Ba2EuZn2 in I4/mmm by DFT (r2SCAN) -> incompressibility 19 GPa
Be₂SnGeAs₄ in P222₁ by r2SCAN+rVV10 -> incompressibility 74 GPa
MnSi in P4/mmm by DFT (r2SCAN) -> incompressibility 129 GPa [experiment: MnSi (P213): bulk modulus = 164 GPa]
Nb₃Ir₅ in P4/mmm by DFT (r2SCAN) -> incompressibility 304 GPa
Nb₆As₇ in P-6m2 by DFT (r2SCAN) -> incompressibility 145 GPa
Ni₃Zn in Pm-3m by DFT (r2SCAN) -> incompressibility 193 GPa
Li₂CaB₄C₄ in P2/c by r2SCAN+rVV10 -> incompressibility 154 GPa
CsHfVO₅ in Pna2₁ by DFT (r2SCAN) -> incompressibility 68 GPa